Compound	Space group	Method	Result	experiment
calcium ferrite	Cmcm	r2SCAN+U	net moment 0.00 μB per atom	-
CsLi2Bi	Pmmn	HSEsol	net moment 0.00 μB per atom	-
cadmium manganite	I41/a	r2SCAN+U	energy of formation -1.84 eV per atom	-
CuCoF6	C2	r2SCAN+U	net moment 0.25 μB per atom	-
K2PbO3	C2/m	r2SCAN	energy to give off O2 2.59 eV per molecule; mass that the first step gives off as O2 3.2 %	-
tetragonal scheelite bismuth orthovanadate	I41/a	r2SCAN+U+rVV10	volume 12.6 Å³ per atom	BiVO4 (Pbcn): volume = 13.51 Å³/atom (diffraction)
Rb2MgCdH6	Fm-3m	r2SCAN	volume 14.2 Å³ per atom	-
UNS	P4/nmm	r2SCAN+rVV10	energy of formation -1.76 eV per atom	-